| formula | space group | functional | elastic Debye temperature θ$_{D}$ [K] | observed |
|---|---|---|---|---|
| w-boron nitride | - | DFT-PBEsol | 1903 | Debye temperature = 1460 K (w-BN (wurtzite)) |
| chalcopyrite magnesium silicon nitride | I$\bar{4}$2d, No. 122 | DFT-PBEsol | 833.4 | MgSiN2 (Pna21): Debye temperature = 900 K (polycrystal, from elastic constants) |